{"formula": "Nb5BaK4O15", "sg": "P4/mmm, no. 123", "xc": "r2SCAN meta-GGA", "computed bandgap [eV]": 0.0}
{"formula": "CuAu-ordered InGaP2", "sg": "P-4m2", "xc": "HSEsol", "computed bandgap [eV]": 1.8, "experimental value": "InGaP2 (alloy, F-43m): band gap = 1.9 eV (295 K)"}
{"formula": "LaCsP2S6", "sg": "P21/c, no. 14", "xc": "HSE06 hybrid DFT", "computed bandgap [eV]": 4.0}
{"formula": "La6Ga11TaO28", "sg": "C2", "xc": "r2SCAN meta-GGA", "computed bandgap [eV]": 4.2}
{"formula": "AgSm3SiS7", "sg": "P63, no. 173", "xc": "HSE06 hybrid DFT", "remark": "4f levels left out", "computed bandgap [eV]": 2.6}
{"formula": "Sb3AsTe6", "sg": "Cm, no. 8", "xc": "HSE06 hybrid DFT", "computed bandgap [eV]": 0.6}
{"formula": "AuGa24B7N32", "sg": "P1", "xc": "HSE06 hybrid DFT", "computed bandgap [eV]": 1.2}
{"formula": "AlZnPSe", "sg": "R3m, no. 160", "xc": "HSE06 hybrid DFT", "computed bandgap [eV]": 2.9}
{"formula": "alpha-LiAlO2", "sg": "R-3m", "xc": "HSE06 hybrid DFT", "computed bandgap [eV]": 8.5}
{"formula": "Cu3Ni2La3", "sg": "Cmcm, no. 63", "xc": "r²SCAN+rVV10", "computed bandgap [eV]": 0.0}
{"formula": "Cd2HgMgSe4", "sg": "I-42m, no. 121", "xc": "HSE06 hybrid DFT", "computed bandgap [eV]": 1.6}
{"formula": "monoclinic GaTe", "sg": "C2/m", "xc": "DD-r²SCANH with spin-orbit coupling", "computed bandgap [eV]": 1.8, "experimental value": "band gap = 1.69 eV (298 K)"}
{"formula": "Fe4GeC12O12S4", "sg": "P-1, no. 2", "xc": "DD-r²SCANH with spin-orbit coupling", "computed bandgap [eV]": 4.6}
{"formula": "Zn4BeS5", "sg": "I-4", "xc": "HSE06 hybrid DFT", "computed bandgap [eV]": 3.9}
{"formula": "orthorhombic Zr3N4", "xc": "r2SCAN meta-GGA", "computed bandgap [eV]": 1.4, "experimental value": "band gap = 1.8 eV (optical absorption)"}
{"formula": "LiVP4O12·6H2O", "sg": "C2/c", "xc": "HSE06 hybrid DFT", "computed bandgap [eV]": 4.2}
{"formula": "AgSi31", "sg": "Cm, no. 8", "xc": "r2SCAN meta-GGA", "computed bandgap [eV]": 0.0}
{"formula": "InGa2Te3", "sg": "C2/m", "xc": "HSE06 hybrid DFT", "computed bandgap [eV]": 1.6}
{"formula": "Au3Tm3Sb4", "sg": "I-43d, no. 220", "xc": "r2SCAN meta-GGA", "remark": "4f levels left out", "computed bandgap [eV]": 0.8}
{"formula": "InCsP2S7", "sg": "C2, no. 5", "xc": "HSE06 hybrid DFT", "computed bandgap [eV]": 3.2}
{"formula": "TmOCl", "sg": "R-3m", "xc": "DD-r²SCANH", "remark": "4f levels left out", "computed bandgap [eV]": 7.4}
{"formula": "wurtzite AlN", "sg": "P63mc", "xc": "DFT (PBEsol)", "computed bandgap [eV]": 4.1, "experimental value": "band gap = 6.2 eV (adamantine, 300 K)"}
{"formula": "InNbTe2O8", "sg": "Pca21, no. 29", "xc": "HSE06 hybrid DFT", "computed bandgap [eV]": 4.0}
{"formula": "Al8CuAg7O16", "sg": "P-6m2, no. 187", "xc": "HSE06 hybrid DFT", "computed bandgap [eV]": 2.8}
{"formula": "IO3", "sg": "P-1, no. 2", "xc": "r²SCAN+D4", "computed bandgap [eV]": 2.5}
{"formula": "AlRbF4", "sg": "P4/mbm, no. 127", "xc": "r²SCAN+rVV10", "computed bandgap [eV]": 8.2}
{"formula": "zinc-blende GaP", "xc": "DD-r²SCANH with spin-orbit coupling", "computed bandgap [eV]": 2.3, "experimental value": "band gap = 2.26 eV (cubic, 300 K)"}
{"formula": "Sr3Ga2N4", "sg": "Pnna", "xc": "HSE06 with spin-orbit coupling", "computed bandgap [eV]": 2.8}
{"formula": "Al3InP4", "sg": "P-43m, no. 215", "xc": "HSE06 hybrid DFT", "computed bandgap [eV]": 2.4}
{"formula": "NaGeTaO5", "sg": "C2/c, no. 15", "xc": "HSE06 hybrid DFT", "computed bandgap [eV]": 5.2}
{"formula": "MoSrO3", "sg": "Pnma, no. 62", "xc": "r2SCAN meta-GGA", "computed bandgap [eV]": 0.0}
{"formula": "NbScO4", "sg": "I41md, no. 109", "case": "non-spin-polarized", "xc": "r2SCAN meta-GGA", "computed bandgap [eV]": 3.1, "experimental value": "NbScO4 (monoclinic wolframite-type, P2/c): band gap = 4.8 eV (powder, UV-vis diffuse reflectance)"}